Calculated properties

Task: estimate the r²SCAN result for Cd4MgHgSe4Te2 [Pmm2] (1 + 1 superlattice).
Answer: direction-averaged hole mass mh (harmonic mean) 0.290 mₑ

Task: estimate the PET-OMAD-S (machine-learned potential) result for CrB-type YGe [Cmcm, no. 63].
Answer: V/N 22.0 A^3/atom

Task: estimate the MACE-MPA-0 (machine-learned potential) result for BaPbTi2O6 [P4mm] (1 + 1 superlattice).
Answer: V/N 13.4 A^3/atom

Q: What does SCAN+rVV10 give for CdHgSeS [R3m] (1 + 1 superlattice)?
A: The V/N is 21.7 A^3/atom.

Q: What does optB88-vdW give for Fe2CoPt [P-6m2, no. 187]?
A: The magnetic moment is 1.84 μB per atom.

Task: estimate the r²SCAN result for Zr8MnNi [C2/m, no. 12] (periodic 1/1 multilayer).
Answer: mean nearest-neighbour (NN) distance of manganese for a coordination number of 8 2.756 angstrom

Q: What does r²SCAN-L give for Ti2Ni3CuGa2 [P3m1]?
A: The DOS within ~0.4 eV of EF is 0.581 states/eV per atom.

Task: estimate the LDA result for ordered Zr0.5Ti0.5Cl2Br2 [P2, no. 3] (periodic 1/1 multilayer) (remark: doubtful: it includes the strain energy of another functional's geometry).
Answer: formation energy from the elements -1.76 eV per atom

Task: estimate the rSCAN result for MoPdNi2Ge2 [P4mm, no. 99] (remark: doubtful: the average over energy may be far from the value at the Fermi level itself, and can even change the other way).
Answer: DOS within ~0.4 eV of EF 0.740 states/eV per atom

Task: estimate the BEEF-vdW result for SrSiO3 (strontium metasilicate) [Pm-3m, no. 221].
Answer: V/N 10.1 A^3/atom
Experiment gives SrSiO3 (C2/c) a volume of 14.92 Å³/atom (293 K, diffraction).

Q: What does WC give for CdNiSn2N4 [I-4, no. 82] (periodic 1/1 multilayer)?
A: The magnetic moment is 0.25 μB per atom.

Task: estimate the r²SCAN result for InGaBiAs [Pmm2] (1 + 1 superlattice).
Answer: V/N 30.1 A^3/atom

Task: estimate the r²SCAN result for HfBiSb [Pma2, no. 28] (periodic 2/2 multilayer).
Answer: Hill shear modulus 34.94 GPa, Hill Young's modulus EH 92.19 GPa, Poisson's ratio (Hill) 0.320, longitudinal wave velocity of the polycrystalline aggregate 3.464 km s⁻¹, isotropic aggregate VS 1.784 km s⁻¹ and θD^el 201.6 K

Task: estimate the HSE result for ordered Ba0.5Sr0.5FeCoP2 [C222, no. 21] (periodic 2/2 multilayer).
Answer: DOS within ~0.4 eV of EF 0.279 states/eV per atom

Task: estimate the SevenNet-0 (machine-learned potential) result for La2Ir2Zn [Immm, no. 71].
Answer: Hill shear modulus 14.58 GPa, Hill Young's modulus EH 41.67 GPa, Poisson's ratio (Hill) 0.429, longitudinal wave velocity of the polycrystalline aggregate 3.305 km s⁻¹, isotropic aggregate VS 1.168 km s⁻¹ and θD^el 139.8 K

Q: What does GGA-PBEsol give for CeAuSbBi [Pmm2, no. 25]?
A: The magnetic moment is 0.14 μB per atom.

Q: What does PET-MAD-S 1.6 (machine-learned potential) give for CdPbAsP [P-4, no. 81] (periodic 2/2 multilayer)?
A: The formation energy from the elements is -0.02 eV per atom.

Task: estimate the HSE result for Fe2Pt3Co [P4/mmm].
Answer: DOS within ~0.4 eV of EF 0.431 states/eV per atom, spin polarization near the Fermi level -49.49 % and largest atomic spin magnetic moment 3.490 μB

Task: estimate the r²SCAN result for TiNbC [P-3m1, no. 164] (periodic 4/4 multilayer).
Answer: DOS within ~0.4 eV of EF 0.676 states/eV per atom

Q: What does LDA give for TlInSn2Bi2 [Pm] (1 + 1 superlattice)?
A: The theoretical bandgap is 0.00 eV.

Q: What does r²SCAN give for Zr2Fe7 [C2/m, no. 12]?
A: The DOS within ~0.4 eV of EF is 0.610 states/eV per atom, the spin polarization near the Fermi level is -22.87 % and the largest atomic spin magnetic moment is 2.553 μB.

Task: estimate the r²SCAN result for wurtzite gallium antimonide [P63mc, no. 186].
Answer: V/N 28.8 A^3/atom

Q: What does r²SCAN give for BaCuSi2 [Cmcm, no. 63]?
A: The a-axis lattice constant is 4.606 angstrom, the b-axis lattice constant is 17.87 angstrom, the unit cell dimension c is 4.152 angstrom, the calculated density is 4.997 g/cc, the average nearest-neighbor distance is 2.639 angstrom and the mean nearest-neighbour (NN) distance of barium for a coordination number of 15 is 3.398 angstrom.

Q: What does RPA@r²SCAN give for Co2HfSi2 [I4/mmm, no. 139]?
A: The formation energy from the elements is -0.61 eV per atom.